{"formula": "ordered FeGa0.5Al0.5", "sg": "#47", "xc": "r²SCAN", "V/N [Å³ per atom]": 13}
{"formula": "Ca12Bi7Ge12SbO48", "sg": "#146", "case": "no spin", "xc": "r²SCANh", "V/N [Å³ per atom]": 14}
{"formula": "Ca5Sb3", "sg": "#193", "xc": "r²SCAN+rVV10", "V/N [Å³ per atom]": 30, "lab value": "volume = 31.02 Å³/atom (diffraction)"}
{"formula": "SrAl2As2O7", "sg": "#155", "xc": "r²SCAN", "V/N [Å³ per atom]": 15}
{"formula": "Ga24Al7SbN32", "sg": "#1", "xc": "r²SCANh", "V/N [Å³ per atom]": 11}
{"formula": "MgB9N", "sg": "#166", "xc": "HSE06", "V/N [Å³ per atom]": 8, "lab value": "volume = 7.96 Å³/atom (293 K, diffraction)"}
{"formula": "Dy3Se4", "sg": "#220", "xc": "r²SCAN+rVV10", "V/N [Å³ per atom]": 23}
{"formula": "MoSi2-type Ti2Zn", "xc": "r²SCAN", "V/N [Å³ per atom]": 16}
{"formula": "Ni5B2", "sg": "#15", "xc": "PBEsol", "V/N [Å³ per atom]": 9}
{"formula": "Ti3TaC4", "sg": "Pm-3m", "xc": "r²SCAN", "V/N [Å³ per atom]": 10}
{"formula": "CaAs2S2F4", "sg": "I4/mmm", "xc": "r²SCAN", "V/N [Å³ per atom]": 14}
{"formula": "LiCuIn4", "sg": "#140", "xc": "r²SCAN", "V/N [Å³ per atom]": 21}
{"formula": "La3CuO6", "sg": "#10", "xc": "r²SCAN+U", "V/N [Å³ per atom]": 15}
{"formula": "HfTa2Se6", "sg": "#12", "xc": "rev-vdW-DF2", "V/N [Å³ per atom]": 23}
{"formula": "ZrPt5As", "sg": "#123", "xc": "r²SCAN", "V/N [Å³ per atom]": 17}
{"formula": "Pb2PrSbO6", "sg": "#148", "xc": "HSE06", "V/N [Å³ per atom]": 15}
{"formula": "BeGeSb2", "sg": "#122", "xc": "r²SCAN+rVV10", "V/N [Å³ per atom]": 25}
{"formula": "CuAg9", "sg": "#12", "xc": "r²SCAN", "V/N [Å³ per atom]": 17}
{"formula": "Hf2AgN", "sg": "#63", "xc": "r²SCAN", "V/N [Å³ per atom]": 16}
{"formula": "CrTi2O6", "sg": "#12", "xc": "r²SCAN+U", "V/N [Å³ per atom]": 9}
{"formula": "SnSb2Te3", "sg": "P3m1", "xc": "r²SCAN+rVV10", "V/N [Å³ per atom]": 32}
{"formula": "LiAlGeTe4", "sg": "I-4", "xc": "r²SCAN+rVV10", "V/N [Å³ per atom]": 31}
{"formula": "Sc7In8RuF48", "sg": "#148", "xc": "r²SCAN", "V/N [Å³ per atom]": 15}
{"formula": "WCr11Si24", "sg": "#22", "xc": "r²SCAN", "V/N [Å³ per atom]": 12}